| formula | space group | system | theory | remark | result | experiment |
|---|---|---|---|---|---|---|
| MoSeS (molybdenum sulfide selenide) | P-3m1, no. 164 | - | LDA | - | calculated band gap 0.65 eV | MoSeS (P3m1): optical gap = 1.68 eV (film, 1 layer, photoluminescence) |
| PdCu2AuSn2 | I4mm, no. 107 | - | LAK | doubtful: it includes the strain energy of another functional's geometry | E_f -0.02 eV atom⁻¹ | - |
| CrMnSb2 | P-3m1 | - | AM05 | - | near-Fermi-level density of states (DOS, window half-width ≈ 0.2 eV) 0.618 states/eV per atom; average band velocity magnitude at EF 4.191 10⁵ m/s; spin polarisation of the electronic states near the Fermi level 6.79 %; maximum spin magnetic moment on a single atom 3.028 μB | - |
| ReMoSSe3 | P3m1, no. 156 | - | PBE+D3(BJ) | - | E_f -0.46 eV atom⁻¹ | - |
| IrRhCo2 | Cm | -2% uniaxial strain along [010] | TPSS | - | near-Fermi-level density of states (DOS, window half-width ≈ 0.2 eV) 1.417 states/eV per atom; average band velocity magnitude at EF 3.015 10⁵ m/s; spin polarisation of the electronic states near the Fermi level -0.56 %; maximum spin magnetic moment on a single atom 1.310 μB | - |
| In3As2Sb | P2/m, no. 10 | - | PET-MAD-S 1.6 (machine-learned potential) | - | bulk modulus B0 59 GPa | - |
| LaYCuO4 | Aem2, no. 39 | - | GGA-PBE | - | cell volume per atom 13.3 Å³/atom | - |
| Fe2Pt3Ni3 | Pmm2, no. 25 | - | GGA-PBEsol | doubtful | near-Fermi-level density of states (DOS, window half-width ≈ 0.2 eV) 0.784 states/eV per atom | - |
| RbLiSn2Cl6 | P4/mmm, no. 123 | at 3 GPa | GGA-PBE | - | unit-cell parameter a 5.364 angstrom; c 10.80 angstrom; density 2.900 g/cm3; nearest-neighbor distance averaged over all atoms 2.888 angstrom; average of the 6 shortest interatomic distances from the Sn site 2.692 angstrom | - |
| MoHfTe4 | P-6m2, no. 187 | - | rev-vdW-DF2 | - | near-Fermi-level density of states (DOS, window half-width ≈ 0.2 eV) 0.302 states/eV per atom | - |
| InGaNSb | R3m, no. 160 | - | GGA-PBE | - | calculated band gap 0.00 eV | - |
| Ge2SnSiO8 | Pm, no. 6 | +1% biaxial strain in the (001) plane | GGA-PBEsol | - | unit-cell parameter a 4.491 angstrom; lattice parameter b 2.955 angstrom; c 8.861 angstrom; density 5.933 g/cm3; nearest-neighbor distance averaged over all atoms 1.876 angstrom; minimum distance from Ge to its nearest neighbors 1.904 angstrom | - |